Computed values

* Hf2Ge in I4/mcm, +2% biaxial strain in the (001) plane: GGA-PBE (001) out-of-plane strain -1.298 %
* Ru6Rh7Co in P3m1, No. 156: GGA-PBE magnetic moment 0.1 μ_B/atom
* ReWMoO9 in P2/m, No. 10: GGA-PBEsol theoretical electronic band gap 0.0 eV
* Ga2Al3P2As3 in Cm: GGA-PBE theoretical electronic band gap 1.4 eV
* GaB3As2Sb2 in P3m1, +1.6% uniaxial strain along [0001]: GGA-PBEsol lattice parameter along the a axis 3.666 angstrom, c 12.48 angstrom, theoretical density 5.665 g cm⁻³, ⟨dNN⟩ 2.189 angstrom, minimum distance from As to its nearest neighbors 2.097 angstrom, longest center-to-vertex distance in the As coordination polyhedron 2.357 angstrom
* ZrMoS4 in P-6m2, No. 187, +0.8% uniaxial strain along [0001]: LDA (remark: doubtful) density of electronic states g(E) within roughly 0.2 eV on either side of the Fermi level 0.181 states/eV per atom
* BPO4 in I222, No. 23, -1.5% uniaxial strain along [100]: PBE+D3(BJ) CBM effective mass 0.59 m₀
* Sr2MgMoO6 in I4/m, No. 87: HSE06@PBE theoretical minimum direct band gap 4.000 eV [observed: band gap 2.7 eV (powder, diffuse reflectance)]
* BiSbSe2Te, sheet, +2.25% biaxial strain in its plane: HSE06@PBE theoretical electronic band gap 1.2 eV
* ZrTiO4 in Pmn21, -2% biaxial strain in the (001) plane: GGA-PBEsol longest center-to-vertex distance in the O coordination polyhedron 2.124 angstrom, (001) out-of-plane strain 2.408 %
* BaPbZr2O6 in P4/mmm, No. 123, +0.8% uniaxial strain along [001]: GGA-PBEsol (remark: doubtful) hole conductivity effective mass (directional harmonic mean) 1.521 m₀
* MgF2 in Pa-3, No. 205: GW (G0W0 from PBE) theoretical electronic band gap 10.9 eV [observed: MgF2 (P42/mnm): band gap 12.4 eV (reflectance)]
* HgCdTe2 in R3m, No. 160: Stillinger-Weber (force field) average volume per atom 34 Å³ per atom
* GaSn3 in Fm-3m, No. 225, on the lattice of GaPb3: revPBE theoretical electronic band gap 0.0 eV
* Hg5SSe2Te2 in Imm2, No. 44: MS2 average volume per atom 31 Å³ per atom
* SnSi3Ge4 in I-42m, No. 121: SevenNet-0 (machine-learned potential) lowest Γ-point phonon frequency excluding acoustic modes (imaginary reported as negative) 85.45 cm-1